Calculated properties

Within PBEsol, Ca2NH [P-3m1] (-1% uniaxial strain along [0001]) (remark: without LO-TO splitting) is found to have a top optical phonon of 776 cm⁻¹. Within LDA, rock-salt CsCl [Fm-3m] (remark: without LO-TO splitting) is found to have a top optical phonon of 114 cm⁻¹. Measurements on CsCl (Pm-3m) find a highest zone-centre phonon of 101 cm⁻¹ (film, far-infrared transmission). Within PET-OMat-S (machine-learned potential), Ru7Pt [P4/mmm, tetragonal] (remark: without LO-TO splitting) is found to have a top optical phonon of 192 cm⁻¹. BeCd3Se2Te2 [P3m1, trigonal] was studied in AM05 (remark: doubtful; without LO-TO splitting), where its top optical phonon equals 485 cm⁻¹.